## MgTe [No. 216], +1% uniaxial strain parallel to [110]
hybrid DFT (HSE06) results
calculated band gap E_g: 3.2 eV
expt.: unstrained MgTe (F-43m): band gap 3.6 eV

## LaCuOS [No. 67]
TPSS results
remark: doubtful: it includes the strain energy of another functional's geometry
heat of formation: -2.0 eV per atom

## Cu3Al [No. 123]
hybrid DFT (HSE06) results
remark: doubtful: it includes the strain energy of another functional's geometry
heat of formation: -0.2 eV per atom
expt.: Cu3Al (phase not stated): formation enthalpy -16.8 kcal/mol (298 K)

## LaPtNiGa [No. 160]
hybrid DFT (HSE06) results
volume per atom: 20 Å³/atom

## Mo4CuGa [No. 97]
DFT (r2SCAN) results
calculated density: 9.629 g cm⁻³
mean distance to the closest neighbouring atom: 2.467 Å
lattice parameter a: 5.982 Å
unit-cell parameter c: 4.983 Å
⟨d⟩ from the Mo site to its 15 NNs: 2.942 Å

## Y2AgAuS4 [No. 6]
DFT (PBEsol) results
average high-frequency dielectric constant: 8.239
long-wavelength refractive index n_∞ averaged over polarisation directions: 2.870

## NbRuCo2 [No. 123]
SCAN+rVV10 results
calculated band gap E_g: 0.0 eV

## K5H4I [No. 71]
DFT (PBEsol) results
remark: without LO-TO splitting
highest-frequency Γ mode without LO–TO splitting: 690 1/cm

## SeS [No. 1], under biaxial strain of -1.5% in the (010) plane
r²SCAN+D3(BJ) results
remark: doubtful: it relaxed to a cell whose proportions differ from the given one's by over 8%
strain energy per atom: 2.064 meV per atom
mean biaxial stress (tension positive): -0.846 GPa

## RuCu8 [No. 139]
r²SCAN+rVV10 results
volume per atom: 12 Å³/atom

## CO2 phase I, at 6 gigapascals
DFT (LDA) results
volume per atom: 10 Å³/atom
expt.: CO2 (Pa-3) at ambient pressure: volume 14.82 Å³/atom (150 K, diffraction)

## ZrAlGa2 [No. 123]
DFT (PBEsol) results
K_0: 106 GPa

## rock-salt PbSe
vdW-DF-cx results
remark: without LO-TO splitting
highest-frequency Γ mode without LO–TO splitting: 60 1/cm
expt.: zone-centre TO phonon 5.4 meV (far-infrared reflection)

## Bi2S2Se [No. 166]
rMGGAC results
hole conductivity effective mass (directional harmonic mean): 0.762 m_e

## Ta3In [P4/mmm], +2.4% biaxial strain in the (100) plane
WC results
volume per atom: 19 Å³/atom

## Ta3W [No. 225], using the V3W cell parameters
SOGGA results
min. optical phonon freq. at Γ (imag. as negative): 219.9 1/cm

## ordered Hf0.25Zr0.75WN [No. 107]
OFR2 results
heat of formation: -1.3 eV per atom

## RuPtCuAl3 [I4/mmm]
hybrid DFT (HSE06) results
calculated band gap E_g: 0.0 eV

## Ba2ZnSeO6 [No. 225]
PBEsol+D3(BJ) results
heat of formation: -1.9 eV per atom

## MgTa2O6 [P42/mnm], -1.6% uniaxial strain along [110]
hybrid DFT (HSE06) results
calculated direct gap E_g,dir: 4.567 eV
strain energy per atom: 3.498 meV per atom
σ (uniaxial, tension positive): -6.221 GPa
expt.: MgTa2O6 (P42/mnm): optical gap 4.28 eV (at an unstated temperature, from the absorption edge in transmission, on a single crystal)

## ordered K0.5Rb0.5TlO [No. 8], under biaxial strain of -2.4% in the (010) plane
DFT (PBEsol) results
static ε_r: 10

## La2AuSi [No. 47]
MACE-MPA-0 (machine-learned potential) results
remark: doubtful: it relaxed to a cell whose proportions differ from the given one's by over 8%; without LO-TO splitting
highest-frequency Γ mode without LO–TO splitting: 176 1/cm

## CuF3 [P6322], -3% biaxial strain in the (10-10) plane
PET-MAD-S 1.6 (machine-learned potential) results
min. optical phonon freq. at Γ (imag. as negative): 172.2 1/cm

## Cu2TiP2 [No. 164]
DFT (r2SCAN) results
single-crystal elastic constant C33: 226.6 GPa
single-crystal elastic constant C44: 71.42 GPa
ν_H: 0.282
polycrystalline longitudinal sound velocity: 6.508 km/s
speed of sound (shear waves, polycrystal): 3.583 km/s
elastic Debye temperature θ_D: 490.4 K